Simulation summary

ordered In₀.₂Ga₀.₆Al₀.₂As in Imm2, Si substitutional on As (Si_As) (site 5 of 5), with 10% silicon; DFT (r2SCAN); theoretical maximum bandgap in the neighbourhood of the Fermi energy: 0.918 eV; theoretical E_LUMO − E_HOMO: 0.000 eV
(11-20)-oriented ordered Al₀.₅Ga₀.₅N surface in P3m1, slab thickness = 7.9 Å; DFT-PBE; theoretical energy gap: 2.04 eV
(11-20)-oriented GdLaO₃ surface in P3m1, slab thickness = 5.7 Å; PET-OMat-S+D3(BJ) (machine-learned potential); surface energy γ: 1.41 J/m²
C-type La₂O₃, Sc substitutional on La (Sc_La) (site 2 of 2), 1 out of 16; vdW-DF-cx; substitution energy: 0.23 eV
ordered Sc₀.₅In₀.₅N in P4/mmm, neutral interstitial O (Oᵢ), 32 atoms/cell; DFT (r2SCAN); theoretical maximum bandgap in the neighbourhood of the Fermi energy: 1.100 eV; theoretical E_LUMO − E_HOMO: 1.100 eV
ordered Sc₀.₅Ga₀.₅N in R-3m, neutral interstitial O (Oᵢ), 28-atom supercell, referenced to the pure elements; DFT-PBE; energy of formation: 0.77 eV
LaYNb₂O₈ in C2; DFT-PBEsol; theoretical energy gap: 3.62 eV
(10-11)-oriented AuAg₂ surface in P-3m1, slab thickness = 7.2 Å; revPBE; electronic DOS in a window of about ±0.2 eV centered on the Fermi energy: 0.344 states/eV per atom
SnGeSe2 in Cmc21, (110) surface, 8.3 Å film; DFT (r2SCAN); surface energy γ: 0.13 J/m²
ordered HfGe₀.₅Si₀.₅Te in P-4m2, neutral Si-on-Te antisite defect (Si_Te), 24 atoms/cell; DFT-PBEsol; electronic DOS in a window of about ±0.4 eV centered on the Fermi energy: 0.245 states/eV per atom
(100)-oriented Li₂HfO₃ surface in C2/m, slab thickness = 4.7 Å; DFT (LDA); surface energy γ: 0.75 J/m²
Sb₂Se₃ in Pnma, freestanding sheet, layer count 1; r2SCAN+rVV10 (remark: doubtful: it includes the strain energy of another functional's geometry); formation enthalpy: -0.18 eV/atom
RhRu2 in P-3m1, (10-11) surface, 11.0 Å film; DFT-PBEsol; vacuum work function: 4.74 eV
SiO₂, (001) slab, thickness t ≈ 9 Å; DFT (r2SCAN); CBM depth below vacuum: 3.88 eV
ZrSiC2 in P3m1, Sc substituting for Zr (site 1 of 2), 1 in 8; BLYP; theoretical maximum bandgap in the neighbourhood of the Fermi energy: 0.945 eV; theoretical E_LUMO − E_HOMO: 0.000 eV
ordered In₀.₇₅Ga₀.₂₅P in Amm2; DFT-PBEsol; Debye temperature from elastic constants: 318.9 K
Al in Fm-3m, (001) surface, 4.0 Å film; optB88-vdW; surface energy γ: 0.99 J/m² [observed: Al (Fm-3m): mean surface energy = 1.12 J/m²]
Ga4Te3S in P1, Zn substituting for Ga (site 4 of 4), 1 in 16; r2SCAN+D3(BJ); theoretical maximum bandgap in the neighbourhood of the Fermi energy: 0.755 eV; theoretical E_LUMO − E_HOMO: 0.000 eV
ordered Ge₀.₃₇₅Si₀.₆₂₅ in Amm2, neutral interstitial H (Hᵢ), 32-atom cell, Si-rich growth conditions; DFT-PBE (remark: doubtful: it includes the strain energy of another functional's geometry); energy of formation: 1.52 eV
C15 CaAl₂; DFT-PBE; electronic DOS in a window of about ±0.4 eV centered on the Fermi energy: 0.483 states/eV per atom
ZrGeO4, (001) film, about 11 Å thick; DFT-PBE; valence band maximum below the vacuum level: 7.50 eV
In₅AlN₆ in P-4m2, C substitutional on N (C_N) (site 3 of 3), with 8.33% carbon; DFT-PBE (remark: doubtful: the moment doesn't fit the electron count, so bands are partly filled on this k-mesh); total magnetization of the cell: 0.710 Bohr magnetons; largest local spin magnetic moment μ_spin: 0.274 Bohr magnetons
(010)-oriented BiSb₃SeTe₅ surface in Cm, slab thickness = 8.5 Å; PBE+D4; theoretical minimum vertical band gap: 0.895 eV
Sn₂PtS₄Se₂ in C2/m; SevenNet-l3i5+D3(BJ) (machine-learned potential); formation enthalpy: -0.46 eV/atom
ordered Sn₀.₂Si₀.₃Ge₀.₅ in Cm, Al substitutional on Sn (Al_Sn) (site 2 of 2), 1 out of 6; DFT-PBE; a: 7.086 Å; length of lattice vector b: 4.092 Å; unit-cell edge length c: 17.14 Å; avg. dopant–NN distance (4 neighbors): 2.513 Å; relative change in volume per atom: -1.780 %
Ge3Si3N8 in P-6, Ga substituting for Si, 1 in 6; PBE+D3(BJ) (remark: doubtful: it includes the strain energy of another functional's geometry); substitution energy: 3.68 eV
(11-20)-oriented Al₂CTe surface in R3m, slab thickness = 5.4 Å; DFT-PBEsol (remark: doubtful: the gap is so narrow that the bands may be crossed or inverted); theoretical energy gap: 0.13 eV
(111)-oriented NiSi₂ surface in Fm-3m, slab thickness = 9.3 Å; DFT (r2SCAN); electronic DOS in a window of about ±0.2 eV centered on the Fermi energy: 0.280 states/eV per atom
HgBa2CuO4 in P4/mmm; WC; theoretical energy gap: 0.00 eV
(11-20)-oriented ordered In₀.₅Al₀.₅N surface in R3m, slab thickness = 10.0 Å; HSE06@PBE; valence band maximum below the vacuum level: 5.99 eV
tetragonal TlInSe₂; rev-vdW-DF2; volume: 28.8 Å³/atom [observed: volume = 27.77 Å³/atom (diffraction)]
(010)-oriented AgInBi surface in Imm2, slab thickness = 6.3 Å; DFT (r2SCAN); vacuum work function: 3.95 eV